DFT results

Within GFN1-xTB (tight binding), GaAl4P5 in Cm (-2% biaxial strain in the (001) plane) is found to have a volume of 21.1 Å³/atom.

Within PBE, wurtzite gallium nitride (uniaxially strained by +2% along [1$\bar{1}$00]) is found to have a volume of 11.9 Å³/atom. In the lab, unstrained GaN (P63mc) shows a volume of 11.52 Å³/atom (diffraction).

ZnCdCuO3 in P4mm was studied in rev-vdW-DF2, where its volume equals 13.1 Å³/atom.

InGe in I$\bar{4}$m2, No. 119 was studied in PBEsol, where its volume equals 22.1 Å³/atom.

TaCrCu6 in P21/m was studied in PBE, where its volume equals 13.2 Å³/atom.

Within PBEsol, LiDy$_{4}$ReCd$_{2}$ in R$\bar{3}$m, No. 166 is found to have a volume of 23.5 Å³/atom.

ordered W$_{0.25}$Mo$_{0.75}$N in P3m1, No. 156 (P3m1-ordered, unlike-pair fraction 6%) was studied in r2SCAN, where its volume equals 10.0 Å³/atom.

Within r2SCAN, cubic perovskite strontium titanate is found to have a volume of 12.0 Å³/atom. Experimentally, it has a volume of 11.85 Å³/atom (diffraction).

Within PBEsol, Mn$_{2}$CoNi in P2/m, No. 10 (+2.4% (001) biaxial strain) is found to have a volume of 10.5 Å³/atom.

AlIn$_{2}$Ga$_{3}$N$_{6}$ in Cm, No. 8 was studied in LDA, where its volume equals 12.3 Å³/atom.

Within PET-OMat-S (machine-learned potential), Zn$_{2}$SiO$_{4}$ (zinc silicate) in I$\bar{4}$2d, No. 122 (+1.5% (001) biaxial strain) is found to have a volume of 11.9 Å³/atom. Measurements on unstrained Zn2SiO4 (R-3) find a volume of 12.46 Å³/atom (diffraction).

Within PET-OMat-S (machine-learned potential), Ti$_{2}$Ta$_{2}$Ru$_{5}$Ni in P4mm, No. 99 (uniaxially strained by -3.6% along [100]) is found to have a volume of 14.6 Å³/atom.

Within LDA, WMoO6 in P4mm (at 1.5 GPa) is found to have a volume of 13.5 Å³/atom.

Within PBE+D3(BJ), Se (selenium) in Pmma, No. 51 is found to have a volume of 22.1 Å³/atom. In experiments on Se (P21/c), the volume is 29.81 Å³/atom (299 K, diffraction).

Within SevenNet-l3i5 (machine-learned potential), Ti$_{3}$NbO$_{8}$ in Immm, No. 71 is found to have a volume of 11.1 Å³/atom.

Within PBE, LaFe$_{4}$Si$_{2}$ in Pnnm, No. 58 is found to have a volume of 15.1 Å³/atom.

CaSrHfZrO$_{6}$ in F$\bar{4}$3m, No. 216 was studied in PBEsol, where its volume equals 13.8 Å³/atom.

Within PBEsol, ilmenite TiFeO$_{3}$ is found to have a volume of 10.1 Å³/atom. In experiments on it, the volume is 10.53 Å³/atom (diffraction).

In$_{4}$P$_{2}$AsSb in P$\bar{4}$m2, No. 115 (+1.5% (001) biaxial strain) was studied in r2SCAN, where its volume equals 29.0 Å³/atom.

LiNbO3-type zinc metagermanate was studied in PET-OMat-S+D3(BJ) (machine-learned potential), where its volume equals 9.8 Å³/atom.

Ca$_{2}$CrMoO$_{8}$ in I$\bar{4}$m2, No. 119 was studied in r2SCAN (remark: doubtful), where its volume equals 14.4 Å³/atom.

Lu$_{2}$ZnS$_{4}$ in Fd$\bar{3}$m, No. 227 was studied in MACE-MPA-0 (machine-learned potential), where its volume equals 22.7 Å³/atom.

Within r2SCAN, NaZn$_{2}$ in P6/mmm, No. 191 (at 16 gigapascals) is found to have a volume of 14.3 Å³/atom.

Na$_{2}$PdC$_{2}$ in P$\bar{3}$m1, No. 164 was studied in PET-OMat-S+D3(BJ) (machine-learned potential), where its volume equals 17.6 Å³/atom.

TaP (tantalum phosphide) in P$\bar{6}$m2, No. 187 was studied in optB88-vdW, where its volume equals 16.1 Å³/atom.

wurtzite aluminum antimonide in P6$_{3}$mc, No. 186 (+0.75% (0001) biaxial strain) was studied in MS2, where its volume equals 29.8 Å³/atom. Experiment gives unstrained AlSb (F-43m) a volume of 28.86 Å³/atom (diffraction).

Within PBE+U, Co6MnO8 in R-3m is found to have a volume of 10.3 Å³/atom.

Within AM05, ZnIn$_{2}$ in I4/mcm, No. 140 (uniaxially strained by +2.4% along [001]) is found to have a volume of 21.8 Å³/atom.

Nb$_{3}$Mo$_{2}$CN$_{4}$ in Amm2, No. 38 (+0.75% (001) biaxial strain) was studied in WC, where its volume equals 10.6 Å³/atom.

IrAl$_{3}$ in C2/m, No. 12 was studied in PBE, where its volume equals 14.8 Å³/atom.

Within PET-MAD-S 1.6 (machine-learned potential), NbTi$_{5}$O$_{12}$ in C2/m, No. 12 (-1.6% (001) biaxial strain) is found to have a volume of 10.4 Å³/atom.

La$_{2}$AgZnSb$_{4}$ in P$\bar{4}$m2, No. 115 was studied in PET-OMAD-S (machine-learned potential), where its volume equals 25.2 Å³/atom.